Calculated properties

La$_{2}$NiScO$_{6}$ (P4/mmm); GGA-PBEsol; D$_{calc}$ 6.648 g/cm3; mean NN distance 2.066 Å; a 3.941 Å; unit cell dimension c 7.680 Å; mean distance between the scandium site and the 6 closest atoms 1.991 Å
cubic perovskite KTaO$_{3}$, +2.4% biaxial strain in the (111) plane; GGA-PBEsol; strain energy per atom 15.72 meV atom⁻¹; direction-averaged in-plane stress σ$_{ip}$ (positive for tension) 8.205 GPa
zinc-blende ZnS (F-43m); DFT-LDA (remark: without LO-TO splitting); highest-frequency Γ mode without LO–TO splitting 300 cm⁻¹ [experiment: highest zone-centre phonon 276.9 cm⁻¹ (inelastic neutron scattering at room temperature)]
PtNi$_{5}$ (Pmmm), -3% uniaxial strain along [001], other dimensions held; GGA-PBE; net magnetic moment μ 0.60 μ_B/atom
SnSi6C (Cm); PET-OMat-S (machine-learned potential); G$_{VRH}$ 52.76 GPa; Hill Young's modulus E$_{H}$ 132.5 GPa; Poisson's ratio (Hill) 0.256; aggregate compressional wave velocity V$_{P}$ 6.971 km/s; transverse sound velocity v$_{t}$ of the polycrystalline aggregate 3.993 km/s; elastic-constant Debye temperature T$_{D}$ 497.0 K
MgF$_{2}$ (P3$_{1}$21); GGA-PBEsol (remark: doubtful); m$_{h}$* (harmonic average over directions) 8.693 mₑ
Fe$_{3}$Co$_{3}$Ga$_{2}$C (P4mm), -1% biaxial strain in the (001) plane; GGA-PBEsol; net magnetic moment μ 0.81 μ_B/atom
beta-Sn$_{3}$N$_{4}$; MACE-MPA-0 (machine-learned potential); lowest zone-centre optic mode frequency (negative when imaginary) -47.71 cm⁻¹
NbMoTe$_{4}$ (P$\bar{6}$m2), +3.6% biaxial strain in the (0001) plane; vdW-DF-cx; density of states within about 0.2 eV of the Fermi energy 0.537 states/eV per atom
In$_{3}$GaTe$_{2}$Se$_{2}$ (P3m1), +1% biaxial strain in the (0001) plane; HSE; calculated direct gap E$_{g}$,dir 0.681 eV
ZrPtS4 (P2/m); PBE+D3(BJ); shortest Pt–neighbor distance in the first coordination shell 2.420 Å; maximum first-shell Pt–neighbour separation r$_{max}$ 2.444 Å
Ta$_{2}$N (P$\bar{3}$1m), +2.4% uniaxial strain along [0001]; PET-OMat-S (machine-learned potential); average volume per atom 13.6 Å³ per atom